Calculated properties

Ca2TeF2 in P-3m1 (-1.5% biaxial strain in the (11-20) plane, other dimensions held) was studied in HSE06, where its theoretical lowest direct band-gap energy E_dir equals 2.467 eV, its ΔE vs. the undeformed cell equals 4.010 meV per atom and its avg. in-plane stress (+ = tension) equals -2.107 GPa.
Within PBEsol, Na4UO5 in I4/m (+0.75% uniaxial strain along [001]) is found to have a lowest ω_opt(Γ) (< 0 if imaginary) of 110.2 cm-1, a ⟨ε_∞⟩ of 3.523, a static refractive index n(0) averaged over directions of 1.877 and a refractive index difference n_e − n_o of 0.107.
Within rMS-RPBEl, Sc3TiPd4 in I4/mmm (-1% biaxial strain in the (001) plane) is found to have a theoretical band gap of 0.00 eV.
MoTiSSe3 in Pm (on the lattice of HfTiSSe3) was studied in r²SCAN+rVV10, where its net magnetization equals 0.33 μ_B/atom.
Within SCAN, tetragonal CaTiO3 in I4/mcm (-0.75% uniaxial strain along [001]) is found to have a volume per atom of 11.2 Å³/atom. In experiments on unstrained CaTiO3 (I4/mcm), the volume is 11.76 Å³/atom (298 K, diffraction).
FeIr3 in Pm-3m (+2.25% biaxial strain in the (111) plane, other dimensions held) was studied in BEEF-vdW, where its net magnetization equals 0.00 μ_B/atom.
AlB2NSb2 in P3m1 was studied in rMS-RPBEl, where its enthalpy of formation equals 0.09 eV atom⁻¹.
WPS5 in C2/c was studied in AM05, where its N(E) within ~0.4 eV of E_F equals 0.351 states/eV per atom.
Within PBEsol, double perovskite strontium aluminum tantalate in Fm-3m (remark: doubtful: two programs disagree under PBEsol) is found to have an imaginary refractive index (193 nm) of 0.613.
Within rVV10, C4H8N2O2Se in P-1 (at 4.5 GPa) (remark: doubtful: the cell isn't fully relaxed) is found to have an electron effective mass m* of 3.25 m_e.
Ti2CuAl3 in P63/mmc (+2.4% shear strain between [11-20] and [0001]) was studied in HSE06, where its theoretical band gap equals 0.00 eV.
Within PBEsol, niobium subcarbide in P-3m1 (+2.25% biaxial strain in the (10-10) plane, other dimensions held) is found to have a N(E) within ~0.2 eV of E_F of 0.486 states/eV per atom, a mean carrier speed at the Fermi energy of 2.813 10⁵ m/s, a ΔE vs. the undeformed cell of 22.73 meV per atom and an avg. in-plane stress (+ = tension) of 11.11 GPa.
Within PBEsol, Mo2IrCu2Pt3 in Pmm2 (remark: without LO-TO splitting) is found to have a highest Γ-point phonon frequency of 234 cm-1.
ruthenium(III) iodide in P-31m was studied in r²SCAN, where its N(E) within ~0.2 eV of E_F equals 0.796 states/eV per atom, its spin polarization ratio near the Fermi energy equals -73.91 % and its maximum local spin moment equals 0.632 μ_B.
Within WC, ScIr2Ga in Fm-3m is found to have a theoretical band gap of 0.00 eV.
Within optB86b-vdW, Sn2Pb2GeSTe4 in Imm2 (+0.5% biaxial strain in the (001) plane) is found to have a theoretical band gap of 0.58 eV.
Within LDA, FeNb2S6 in Cm (+1.6% uniaxial strain along [010]) (remark: doubtful) is found to have an orientationally averaged effective hole mass (harmonic average) of 1.855 m_e.
IrPt2Cu3 in Pmmm was studied in PBEsol (remark: without LO-TO splitting), where its highest Γ-point phonon frequency equals 230 cm-1.
Within r²SCAN, CoNi3 in I4/mmm is found to have a N(E) within ~0.2 eV of E_F of 0.970 states/eV per atom, a spin polarization ratio near the Fermi energy of -71.55 %, an arithmetic mean of the Voigt and Reuss shear moduli of 105.6 GPa, a polycrystalline Young's modulus (Hill) of 272.7 GPa, an elastic stiffness constant C11 of 300.5 GPa and an elastic stiffness constant C12 of 188.0 GPa.
C8H20Cl4Se2Sn in P21/c (at 1 GPa) was studied in DD-RSH-CAM, where its theoretical lowest direct band-gap energy E_dir equals 5.351 eV.
Within r²SCAN, 2H-SiGe is found to have a bulk elastic modulus of 84 GPa.
Cd4SSe2Te in Pmm2 (at 2 GPa) was studied in HSE06@PBE, where its theoretical band gap equals 1.20 eV.
Sn4C2TeSe in P-6m2 (at 6 GPa) was studied in HISS, where its theoretical band gap equals 0.00 eV.
AlGaNb2O8 in Cm (+1% uniaxial strain along [001]) was studied in HSE06, where its theoretical band gap equals 5.02 eV.
FeCo3 in P-6m2 was studied in RPA@PBEsol (remark: doubtful: it includes the strain energy of another functional's geometry), where its enthalpy of formation equals 0.06 eV atom⁻¹.
sodium tin trichloride in Pm (on the lattice of CuSnCl3) was studied in HSE06, where its theoretical lowest direct band-gap energy E_dir equals 4.268 eV.
Sc5CoGa4 in P4/mmm (-3% biaxial strain in the (001) plane) was studied in PBEsol, where its lattice constant a equals 3.106 angstrom, its lattice parameter c equals 17.84 angstrom, its density ρ equals 5.431 g cm⁻³, its ⟨d_NN⟩ equals 2.806 angstrom, its min. Ga–1NN distance equals 2.861 angstrom and its maximum first-shell Ga–neighbour separation r_max equals 3.709 angstrom.
BaCoRhP2 in I-4m2 was studied in PBEsol, where its enthalpy of formation equals -0.95 eV atom⁻¹.
Within r²SCAN+D3(BJ), CdI2-type silicon disulfide in P-3m1 (at 4 GPa) is found to have an orientationally averaged effective hole mass (harmonic average) of 0.533 m_e.
HfZrVTe6 in Cm (spins alternating (010) planes) was studied in rVV10, where its volume per atom equals 29.9 Å³/atom.
IrIn2BiO8 in Cmmm was studied in TPSS, where its N(E) within ~0.4 eV of E_F equals 0.397 states/eV per atom and its maximum local spin moment equals 0.000 μ_B.
Within PET-OMat-S (machine-learned potential), Sc6Ru3Zn3BC2 in C2/m is found to have an enthalpy of formation of -0.43 eV atom⁻¹.